* AuSe [C2/m]: PBE0 average volume per atom 27.7 Å³/atom; vs experiment: volume 23.02 Å³/atom (diffraction)